According to DD-RSH-CAM, Cd2GeSe4 (space group I-42m) has a calculated widest band gap in the vicinity of the Fermi level of 2.775 eV and a calculated energy gap between occupied and unoccupied states of 2.775 eV. According to PET-OMAD-S (machine-learned potential), the point defect Vac_W^0 in TiVWSi6 (space group P2, #3) (supercell size: 36 atoms, reference: pure elements) has a defect formation enthalpy ΔHf of 3.16 eV. At the r²SCAN level, BaLaAgS3 (space group C2/m) shows a calculated widest band gap in the vicinity of the Fermi level of 1.522 eV and a calculated energy gap between occupied and unoccupied states of 1.522 eV. According to HSE, the point defect V_P^0 in α-SrGeP2O8 (calculated in a cell of 48 atoms) has a mean outward relaxation of the nearest neighbours around the defect of -0.315 Å and a largest displacement magnitude among host-lattice atoms of 1.511 Å. According to r2SCAN-L, Fe2Rh2Pt5 (space group Fmmm, #69) (remark: doubtful: it includes the strain energy of another functional's geometry) has an E_form of -0.14 eV per atom. According to LDA, YScCSe(11-20) (space group R3m, #160) (film 8.9 angstroms in thickness) has a calculated band gap of 0.54 eV. According to PBEsol+D3, ordered CdSe0.2Te0.8(100) (space group I-4m2, #119) (film 6.8 angstroms in thickness) has a VBM depth below vacuum of 5.31 eV. At the r²SCAN level, the point defect V_Pd^0 in Pd2ZnIn (space group Fm-3m, #225) (supercell size: 32 atoms, reference: pure elements) shows a defect formation enthalpy ΔHf of 0.96 eV. According to MACE-MPA-0 (machine-learned potential), the point defect H_i^0 in La3AlO (space group Pm-3m, #221) (supercell size: 40 atoms, reference: pure elements) has a defect formation enthalpy ΔHf of -0.30 eV. According to r2SCAN+rVV10, NiAu4Cu5(110) (space group P4/mmm, #123) (film 8.2 angstroms in thickness) has a surface energy γ of 1.74 J m⁻². At the r²SCAN level, a neutral Nb interstitial in HfNb5C4 (space group P-1) (30-atom cell) shows a density of states within about 0.4 eV of the Fermi energy of 0.398 states/eV per atom. At the HSE level, Ba3Au8Sn3 (space group P-1) shows a density of states within about 0.4 eV of the Fermi energy of 0.352 states/eV per atom. According to HSE, Mg3ZnCd2S4Se2 (space group P1, #1) has a mixing energy relative to Mg2CdS2Se and Zn2CdS2Se in the Cmc21 structure of 2.517 meV per atom. At the rev-vdW-DF2 level, dititanium carbide (Ti2C) (space group P-3m1, #164) shows a density of states within about 0.2 eV of the Fermi energy of 0.803 states/eV per atom and a ⟨vF⟩ of 2.382 10⁵ m/s. At the GGA-PBEsol level, Al5P3AsSb(11-20) (space group R3m, #160) (film 4.0 angstroms in thickness) shows a surface energy γ of 0.65 J m⁻². According to r²SCAN, TiNbGe(10-10) (space group P-62m, #189) (film 5.9 angstroms in thickness) has a density of states within about 0.2 eV of the Fermi energy of 1.163 states/eV per atom. According to r²SCAN, ordered Hf0.5Zr0.5W2 (space group F-43m, #216) has an E_form of -0.15 eV per atom. According to HSE, the point defect Al_Co^0 in ScCo4Al8 (space group I4/mmm, #139) (calculated in a cell of 26 atoms) has a density of states within about 0.4 eV of the Fermi energy of 0.313 states/eV per atom. According to LDA, Ti substituting for Pt in L12 Fe3Pt (space group Pm-3m) (1 in 8) (remark: doubtful) has a density of states within about 0.4 eV of the Fermi energy of 1.341 states/eV per atom, a near-EF spin polarization of -33.44 %, a total magnetization of the cell of 61.43 μ_B and a maximum local spin moment of 2.480 μ_B. At the r2SCAN+SOC level, Ta3Ag2 (space group I4/mmm) (remark: doubtful: it includes the strain energy of another functional's geometry) shows an E_form of 0.15 eV per atom. According to r²SCAN, TlHfS2F (space group P21/m, #11) has a calculated band gap of 1.71 eV. According to r2SCAN+SOC, IrRhIn2(110) (space group Fm-3m, #225) (film 11.3 angstroms in thickness) has a surface energy γ of 1.17 J m⁻². According to GGA-PBEsol, the point defect Bi_Cu in Cu6MnO8 (space group I4/mmm, #139) (1-in-12 replacement) has a density of states within about 0.4 eV of the Fermi energy of 0.419 states/eV per atom, a near-EF spin polarization of 13.08 % and a total magnetization of the cell of 5.942 μ_B. According to HSE, Na3Li2RuO4 (space group C2, #5) has a mean atomic volume of 13.1 Å^3/atom. According to HISS, MgY2Pd3Al4 (space group P-4m2) has a density of states within about 0.4 eV of the Fermi energy of 0.445 states/eV per atom. According to GGA-PBEsol, PtAu4Cu5 (space group P4/mmm, #123) has a bulk modulus K of 182 GPa. At the SG4 level, the point defect V_S^0 (site 3 of 3) in Ba2ThCu2S5 (space group C2/m, #12) (calculated in a cell of 30 atoms) shows a calculated widest band gap in the vicinity of the Fermi level of 0.550 eV and a calculated energy gap between occupied and unoccupied states of 0.550 eV. As measured, undoped Ba2ThCu2S5 (C2/m) has a band gap of 1.86 eV (single crystal, single-crystal optical measurement). According to r²SCAN, Cs2CuBrCl6 (space group I4/mmm, #139) has an E_form of -1.24 eV per atom. According to GGA-PBEsol, the (001) surface of YScPd (space group Pnma) (16.6 Å film) has a surface energy γ of 1.30 J m⁻². At the r²SCAN level, beta-LAH shows a calculated widest band gap in the vicinity of the Fermi level of 4.560 eV and a calculated energy gap between occupied and unoccupied states of 4.560 eV. According to r²SCAN, RaAg2SiSe4 (space group I222, #23) has an a of 6.946 Å, a lattice parameter b of 7.449 Å, a cell parameter along the c axis of 8.494 Å, a calculated density of 5.937 g cm⁻³, an average nearest-neighbor distance ⟨dNN⟩ of 2.506 Å and a minimum nearest-neighbour distance of 2.285 Å. According to MACE-MPA-0 (machine-learned potential), the point defect Gd_La in LaY2Ni4Zn2 (space group C2/m, #12) (1-in-4 replacement) has a substitution energy E_sub of 0.02 eV.